DFT results

[MACE-MPA-0 (machine-learned potential)] NaLiCu2Se2 (space group P4mm), +3% strain along the [001] axis, no transverse cell relaxation (remark: without LO-TO splitting): highest-frequency Γ mode without LO–TO splitting = 229 1/cm
[MACE-MPA-0 (machine-learned potential)] Mg2CdHg2Se5 (space group I-4m2) (remark: without LO-TO splitting): highest-frequency Γ mode without LO–TO splitting = 272 1/cm
[PET-OMAD-S (machine-learned potential)] NbW5 (space group Cmmm) (remark: without LO-TO splitting): highest-frequency Γ mode without LO–TO splitting = 248 1/cm
[PET-OMat-S (machine-learned potential)] SnSi7 (space group P-43m), +1.5% strain along the [110] axis, no transverse cell relaxation (remark: without LO-TO splitting): highest-frequency Γ mode without LO–TO splitting = 470 1/cm
[PBE+D3(BJ)] MoSeTe (space group R3m) (remark: without LO-TO splitting): highest-frequency Γ mode without LO–TO splitting = 316 1/cm
[CHGNet 0.3.0 (machine-learned potential)] rhombohedral tetraaluminium tricarbide, biaxially strained by +3% in the (0001) plane (remark: without LO-TO splitting): highest-frequency Γ mode without LO–TO splitting = 735 1/cm; vs experiment: unstrained Al4C3 (R-3m): highest zone-centre phonon 864.4 cm⁻¹ (powder, Raman)
[Stillinger-Weber (force field)] Hg4ZnSeTe4 (space group I-4) (remark: without LO-TO splitting): highest-frequency Γ mode without LO–TO splitting = 252 1/cm
[PBE] silver monochloride (AgCl) (space group F-43m), +3% strain along the [110] axis, no transverse cell relaxation (remark: without LO-TO splitting): highest-frequency Γ mode without LO–TO splitting = 113 1/cm; vs experiment: unstrained AgCl (Fm-3m): highest zone-centre phonon 105 cm⁻¹ (290 K, far-infrared reflection)
[PET-OMat-S (machine-learned potential)] Hg5S2Se3 (space group I-4m2) (remark: without LO-TO splitting): highest-frequency Γ mode without LO–TO splitting = 222 1/cm
[PET-MAD-S 1.6 (machine-learned potential)] HfNb5N6 (space group R32) (remark: without LO-TO splitting): highest-frequency Γ mode without LO–TO splitting = 676 1/cm
[r2SCAN] ScInN2 (space group R-3m) (remark: without LO-TO splitting): highest-frequency Γ mode without LO–TO splitting = 628 1/cm
[PBE+D3(BJ)] PtSSe (space group P-6m2), on the lattice of MoSSe (remark: without LO-TO splitting): highest-frequency Γ mode without LO–TO splitting = 303 1/cm